DFT results

cubic BN (space group F-43m), (111) in-plane biaxial strain of +1.5% | DFT (PBE) | lowest optical phonon at the zone centre (negative if imaginary) 977.6 cm⁻¹ | mean electronic relative permittivity 4.647 | long-wavelength refractive index (mean over directions) 2.156 | birefringence (extraordinary less ordinary index) -0.026 [observed: unstrained BN (cubic, F-43m): electronic permittivity 4.5 (300 K); unstrained BN (hexagonal layered (hBN), P63/mmc): size of the birefringence 0.9 (single crystal, at 250 nm, optically negative, imaging spectroscopic ellipsometry); unstrained BN (zincblende, F-43m): refractive index 2.117 (nominally at 540-590 nm)]
hexagonal HfCo<sub>3</sub>C<sub>2</sub> (space group P6/mmm), constrained to the HfCo<sub>3</sub>B<sub>2</sub> lattice | DFT (PBEsol) | magnetic moment 0.00 μB/atom
monoclinic In<sub>2</sub>AlAs<sub>3</sub> (space group Cc) | DFT (PBE) | energy relative to the Imm2 order -2.121 meV/atom
trigonal TiSi<sub>5</sub>C<sub>6</sub> (space group P3m1), uniaxially strained by +0.5% along [11-20] | DFT (PBEsol) | volume 10.8 Å³/atom
CrWN2 (space group P-3m1) | DFT (PBEsol) (remark: doubtful: it includes the strain energy of another functional's geometry) | energy relative to the P63/mmc order 41.79 meV/atom
orthorhombic GeSc<sub>2</sub>SeTe<sub>3</sub> (space group Imm2), uniaxially strained by +1.5% along [001] | MACE-MPA-0 (machine-learned potential) | volume 29.0 Å³/atom
hexagonal TaMoSe<sub>2</sub>Te<sub>2</sub> (space group P-6m2) | rev-vdW-DF2 | density of states within about 0.2 eV of the Fermi level 0.795 states/eV per atom
trigonal ordered In<sub>0.5</sub>Ga<sub>0.5</sub>Sb (space group P3m1), (0001) in-plane biaxial strain of +1% | PET-OMat-S+D3(BJ) (machine-learned potential) | lowest optical phonon at the zone centre (negative if imaginary) 28.88 cm⁻¹
monoclinic CuGaI<sub>3</sub>Br (space group Cm) | DFT-LDA | volume 28.4 Å³/atom
rhombohedral Bi<sub>2</sub>RuFeO<sub>6</sub> (space group R3), shear strain of +6.75% between the [1-100] and [0001] directions | DFT (PBEsol) | density of states within about 0.2 eV of the Fermi level 0.687 states/eV per atom | spin polarisation near the Fermi level 10.67 % | largest spin moment on one atom 3.550 μB | energy relative to the unstrained cell 7.646 meV/atom | shear stress 2.852 GPa
Sc3InN4 (space group Cmmm) | PET-OMat-S (machine-learned potential) | energy relative to the C2/m order with 42% unlike pairs 3.489 meV/atom
RuPt (space group R-3m) | DFT (PBEsol) | density 17.35 g/cm³ | mean distance to the nearest neighbour 2.712 Å | lattice constant a 2.720 Å | lattice constant c 13.27 Å | mean distance from the Pt site to its 12 nearest neighbours 2.716 Å
monoclinic MgNiO<sub>2</sub> (space group C2/m), (001) in-plane biaxial strain of +0.75% | DFT (PBE) (remark: doubtful) | lattice constant a 15.61 Å | lattice constant b 3.016 Å | lattice constant c 5.126 Å | density 5.032 g/cm³ | mean distance to the nearest neighbour 2.092 Å | shortest distance from Mg to its first shell of neighbours 2.079 Å
beta-HfNCl, (0001) in-plane biaxial strain of +2.4% | PBE+D3(BJ) | lattice constant a 3.660 Å | lattice constant c 27.18 Å | density 7.205 g/cm³ | mean distance to the nearest neighbour 2.336 Å | shortest distance from Hf to its first shell of neighbours 2.126 Å | longest distance from Hf to its first shell of neighbours 2.154 Å [observed: unstrained HfNCl (R-3m): a = 3.577, c = 27.711 Å (single crystal, single-crystal X-ray diffraction)]
CuAu-I ordered InGaAs2 (space group P-4m2) | DFT (PBE) | formation energy -0.28 eV/atom
AgTaO3 (space group Pm-3m), +4.5% biaxial strain in the (001) plane | DFT (PBE) | volume 13.7 Å³/atom [observed: unstrained AgTaO3 (R3c): volume 12.10 Å³/atom (diffraction)]